Formula & Symmetry & System & lab value & Theory & Remark & Result \\
\hline
Co$_2$Cu & I4/mcm & - & - & SCAN & - & computed VBM–CBM gap 0.00 eV \\
rocksalt ZrN & - & - & C44 = 138 GPa (rock salt), Poisson's ratio = 0.25, Debye temperature = 515 K (B1, calorimetric, computed per mole of metal atoms, not per mole of all atoms, low-temperature specific heat) & LDA & - & elastic modulus C$_{44}$ 125.6 GPa; Poisson's ratio (Hill) 0.255; isotropic aggregate V$_P$ 8.241 km/s; S-wave velocity of the polycrystalline material 4.726 km/s; θ$_D$ from the mean sound velocity 689.5 K \\
CuAu-ordered AgInSe$_2$ & P$\bar{4}$m2 & - & AgInSe2 (chalcopyrite, I-42d): bulk modulus = 42 GPa & PBEsol & - & bulk modulus K 55 GPa \\
Al8C5 & R-3m & - & - & SevenNet-l3i5 (machine-learned potential) & - & E$_f$ 0.27 eV/atom \\
K$_2$Na$_3$F$_5$ & I4/mmm & - & - & PBE & doubtful: it includes the strain energy of another functional's geometry & E$_f$ -2.66 eV/atom \\
hexagonal close-packed Zn & - & +0.75% biaxial strain in the (11-20) plane & unstrained Zn (P63/mmc): volume = 15.21 Å³/atom (diffraction) & PBEsol & - & volume per atom 14.2 Å3/atom \\
Cu$_2$HgSiSe$_4$ & I$\bar{4}$ & -0.8% biaxial strain in the (001) plane & - & MACE-MPA-0+D3(BJ) (machine-learned potential) & - & strain-induced change in total energy 0.455 meV/atom; mean biaxial stress (tension positive) -0.413 GPa \\
TiV$_2$NbS$_8$ & Pm & - & - & PBEsol & - & mean density of states in a window of roughly ±0.4 eV centred on E$_F$ 0.522 states/eV per atom; spin polarisation near the Fermi level 15.30 % \\
rocksalt ThS & - & - & density = 9.56 g/cm³ (given as specific gravity), a = 5.682 Å (face-centred cubic) & r2SCAN & - & D$_{calc}$ 9.361 g cm⁻³; ⟨d$_{NN}$⟩ 2.861 Å; lattice parameter a 5.723 Å; average distance from the S site to its 6 nearest neighbors 2.861 Å \\
1T-Li$_2$MnO$_2$ & - & - & - & PBE+U & - & net magnetization 1.00 μB/atom \\
Cu2ScGaO4 & P-3m1 & - & - & MACE-MPA-0 (machine-learned potential) & - & Voigt–Reuss–Hill shear modulus 45.52 GPa; E$_{VRH}$ 122.3 GPa; elastic modulus C$_{11}$ 184.9 GPa; elastic modulus C$_{12}$ 76.52 GPa; elastic modulus C$_{13}$ 89.39 GPa; elastic modulus C$_{33}$ 347.1 GPa \\
La$_2$LuScO$_6$ & Pm & - & - & HSEsol & - & computed min. direct gap 4.992 eV \\
TiSiO4 & P2 & +3.6% biaxial strain in the (001) plane, other dimensions held & - & r2SCANh & - & computed VBM–CBM gap 4.78 eV \\
MoTiSe$_3$Te & - & 2D sheet & - & WC & doubtful & work function φ 4.64 eV \\
WReSe$_3$Te & P3m1 & - & - & r2SCAN & - & net magnetization 0.15 μB/atom \\
Ge$_2$HfN$_4$ & R3m & - & - & PBE & - & D$_{calc}$ 7.778 g cm⁻³; ⟨d$_{NN}$⟩ 1.993 Å; lattice parameter a 6.075 Å; c 15.22 Å; average distance from the Hf site to its first coordination shell 2.117 Å \\